Computed values

formula  space group  case  theory  average volume per atom [Å^3/atom]  measured
AlB2-type TaB2  -  -2% biaxial strain in the (11-20) plane  PET-MAD-S 1.6 (machine-learned potential)  8.9  unstrained TaB2 (P6/mmm): volume 8.81 Å³/atom (diffraction)
half-Heusler NiYSb  -  -  LDA  20.0  volume 20.96 Å³/atom (diffraction)
O3-ScNaO2  -  at 4 GPa  WC  11.2  ScNaO2 (R-3m) at ambient pressure: volume 11.77 Å³/atom (diffraction)
delta-TiH2  Fm-3m  -1.5% biaxial strain in the (001) plane  PBEsol  7.0  unstrained TiH2 (Fm-3m): volume 7.25 Å³/atom (diffraction)
vacancy-ordered double perovskite SnCs2Cl6  -  -0.5% biaxial strain in the (001) plane  SevenNet-0 (machine-learned potential)  34.6  unstrained SnCs2Cl6 (Fm-3m): volume 30.97 Å³/atom (diffraction)
Ruddlesden-Popper Ba2SnO4  I4/mmm  at 1.5 GPa  PBEsol  16.0  Ba2SnO4 (I4/mmm) at ambient pressure: volume 16.17 Å³/atom (diffraction)
rock-salt NaBr  Fm-3m  -0.5% biaxial strain in the (110) plane  PET-MAD-S 1.6 (machine-learned potential)  26.2  unstrained NaBr (Fm-3m): volume 26.64 Å³/atom (diffraction)
tetragonal CaSi2  I4/mmm  -  WC  22.4  CaSi2 (P-3m1): volume 22.25 Å³/atom (diffraction)
hcp Lu  -  -  PET-OMat-S (machine-learned potential)  29.5  volume 29.50 Å³/atom (diffraction)
trigonal ZrHf2C3  P-3m1  -  r²SCAN  12.7  -
rutile ZnF2  -  at 3 GPa  MS2  11.4  ZnF2 (P42/mnm) at ambient pressure: volume 11.55 Å³/atom (diffraction)
cubic NiCaCl3  Pm-3m  -  MACE-MPA-0 (machine-learned potential)  21.0  -
tetragonal ordered Sr0.5Ca0.5S  P4/mmm  -  PET-MAD-S 1.6 (machine-learned potential)  25.5  -
ε-ZrH2  I4/mmm  -  LDA  8.8  volume 9.13 Å³/atom (diffraction)
ZrTaCN  P4/mmm  -  PET-OMAD-S (machine-learned potential)  11.4  -
cubic PbY3C  Pm-3m  -  rev-vdW-DF2  23.6  -
rhombohedral LuRbS2  R-3m  -  PBEsol  25.3  volume 26.25 Å³/atom (293 K, diffraction)
delta-HfN  -  -  r²SCAN  11.5  volume 11.53 Å³/atom (diffraction)
zinc-blende GaAs  F-43m  at 1 GPa  r²SCAN  22.5  GaAs (F-43m) at ambient pressure: volume 22.59 Å³/atom (diffraction)
AuCu3-type Sn3Y  Pm-3m  -  PBEsol  25.1  -
antifluorite Li2Te  -  at 3 GPa  PET-OMat-S (machine-learned potential)  20.9  Li2Te (Fm-3m) at ambient pressure: volume 22.93 Å³/atom (diffraction)
scheelite-type MoBaO4  I4_1/a  -  PBEsol  16.3  volume 16.67 Å³/atom (298 K, diffraction)
trigonal GaScYN3  P3m1  -  PBEsol  11.6  -
cubic RuSe2  -  at 6 GPa  PBEsol  16.7  RuSe2 (Pa-3) at ambient pressure: volume 17.41 Å³/atom (diffraction)
tetragonal ordered In0.5Ga0.5N  P-4m2  -  PET-MAD-S 1.6 (machine-learned potential)  13.4  -
CsCl-type AlRh  -  -  r²SCAN  13.2  -
AgIn3  P-6m2  -  PBEsol  22.7  -
rock-salt BaTe  -  -  PBE+D4  42.5  volume 42.62 Å³/atom (diffraction)
rhombohedral ordered Ga0.5Al0.5N  R-3m  -  PET-MAD-S 1.6 (machine-learned potential)  8.8  -
alpha-Pt2Si  -  +1.5% uniaxial strain along [100]  CHGNet 0.3.0 (machine-learned potential)  15.8  unstrained Pt2Si (I4/mmm): volume 15.49 Å³/atom (diffraction)
rhombohedral perovskite NbKO3  -  -  PET-OMat-S (machine-learned potential)  13.7  NbKO3 (P4mm): volume 12.98 Å³/atom (diffraction)
hexagonal CdSe  -  -  LDA  27.0  volume 28.05 Å³/atom (diffraction)